DFT results

[PBEsol] GeSiO₄ in P-42₁m, no. 113, (100)-oriented surface, 8.6-Å-thick slab: ionization potential = 8.42 eV
[rev-vdW-DF2] HfZrSe₄ in P-3m1, no. 164, Nb substitutional on Hf, +1.5% (0001) epitaxial strain, dopant fraction 1/4: lattice parameter along the a axis = 3.784 Å, lattice parameter c = 12.19 Å, mean distance between the dopant and its 6 nearest neighbours = 2.652 Å, relative change in mean atomic volume = -0.428 %
[PBEsol] MgIn₅, film, in (10-10) orientation,, film thickness ca. 10 Å, Miller–Bravais indices {11-20} in the hexagonal parent, Cd substitution at the outermost In positions: workfunction = 3.99 eV
[PBE+D3(BJ)] CdCl₂ in R-3m, no. 166, 2D form, 2-layer stack: conduction band minimum below the vacuum level = 4.26 eV
[PBEsol] HfZrN₂ in P-6m2, no. 187: N(E) within ~0.2 eV of E_F = 0.281 states/eV per atom
[PBEsol] NbSSe, neutral Nb monovacancy in a sheet, 36-atom supercell, elemental reference states: defect formation enthalpy ΔH_f = 5.59 eV
[HSE06@PBE] orthorhombic NaTaO₃ in Pnma, no. 62: computed band-gap energy = 4.40 eV [experiment: band gap 4.0 eV (perovskite, powder, diffuse reflectance)]
[PBE0] Al3Nb3N8 in Pm: computed band-gap energy = 3.51 eV
[PBEsol] ZnAl₃C₃ in R3m, no. 160: average volume per atom = 11.7 Å^3/atom
[PBE] Li₂LaAl in Fm-3m, no. 225, neutral Li monovacancy, 32-atom supercell, elemental reference states: defect formation enthalpy ΔH_f = 0.61 eV
[PBE] NbTi in Cmmm, no. 65, (100)-oriented surface, 8.1-Å-thick slab: N(E) within ~0.2 eV of E_F = 1.306 states/eV per atom
[PBEsol] inverse Heusler Mn2RuSi in F-43m (remark: doubtful): average volume per atom = 11.7 Å^3/atom
[PBE] Ga₄AlSb₅ in R3m, no. 160, (11-20)-oriented surface, 6.6-Å-thick slab: ionization potential = 4.65 eV
[PBE] Si3C2Ge in I-4m2, (100) surface, 4.9 Å film (remark: doubtful: it includes the strain energy of another functional's geometry): surface energy = 1.38 J/m²
[PBEsol] CdSiBi₂ in I-42d, no. 122: average volume per atom = 33.0 Å^3/atom
[revPBE] WSSe, sheet (remark: doubtful): ionization potential = 5.70 eV